Calculated properties

A15 Nb3Ga (#223), neutral Vac_Ga center, 32-atom simulation cell
functional: DFT (PBE)
mean radial shift ⟨Δr⟩ of the defect's first neighbours (negative if inward): 0.003 angstrom
greatest distance moved by any host atom: 0.015 angstrom

TaB, (110)-oriented film, thickness ≈ 11 Å, Hf substituted for the outermost Ta
functional: DFT (PBE)
average nearest-neighbor distance: 2.283 angstrom
vertical distance between the top and bottom atoms: 9.837 angstrom
d_NN between a substituted site and the rest of the film: 2.272 angstrom

GeP3 (#166), neutral Vac_Ge center, 32-atom simulation cell
functional: DFT (PBEsol)
mean radial shift ⟨Δr⟩ of the defect's first neighbours (negative if inward): 0.065 angstrom
greatest distance moved by any host atom: 0.096 angstrom

Mo4S7Se (#6)
functional: PBE+D3(BJ)
computed largest gap near E_F: 0.751 eV
computed E_LUMO − E_HOMO: 0.751 eV

WGeSi (#38)
functional: PW91
remark: doubtful: it includes the strain energy of another functional's geometry
ΔH_f: -0.07 eV per atom

Sr2AuC (001) (#63), slab thickness = 7.5 Å
functional: MACE-MPA-0 (machine-learned potential)
surface energy per unit area: 0.43 J/m²

LaFeSi (100) (#129), slab thickness = 12.1 Å
functional: DFT (PBEsol)
remark: doubtful
work function φ: 3.23 eV
expt.: LaFeSi (P4/nmm): work function = 3.2 eV (powder)

Ta6AsP5 (#189)
functional: DFT (PBEsol)
mass density: 11.62 g/cm^3
average nearest-neighbor distance: 2.514 angstrom
unit-cell edge length a: 5.673 angstrom
c: 6.746 angstrom
mean separation ⟨d⟩ between arsenic and its 6 closest neighbors: 2.587 angstrom
mean separation ⟨d⟩ between phosphorus and its 6 closest neighbors: 2.524 angstrom

Ti3In, (0001)-oriented film, thickness ≈ 7 Å, Sn substituted for the outermost In
functional: DFT (PBE)
magnetization M: 0.56 μB per atom

MgGeN2 (R3m)
functional: DFT (PBEsol)
B_0: 139 GPa

In2GaAl2N5 (#8)
functional: r2SCAN+rVV10
computed band gap: 1.53 eV

V3Bi2 (#166)
functional: MS2
near-Fermi-level density of states (DOS, window half-width ≈ 0.4 eV): 0.827 states/eV per atom

Ga4Se3S (#156), neutral Vac_Se center (site 2 of 3), 32-atom supercell at +2% (0001) epitaxial strain
functional: PBE+D3(BJ)
mean radial shift ⟨Δr⟩ of the defect's first neighbours (negative if inward): -0.184 angstrom
greatest distance moved by any host atom: 0.187 angstrom

BaSi (100) (#63), slab thickness = 12.3 Å
functional: DFT-LDA
work function φ: 3.11 eV

Zr2N2S (11-20) (#194), slab thickness = 5.4 Å
functional: DFT (r2SCAN)
remark: doubtful: it includes the strain energy of another functional's geometry
surface energy per unit area: 1.50 J/m²

GaAl2AsSb2 (#8), neutral Ga_Sb center, 30-atom cell, chemical potentials of the pure elements
functional: DFT (r2SCAN)
ΔE_f: 2.08 eV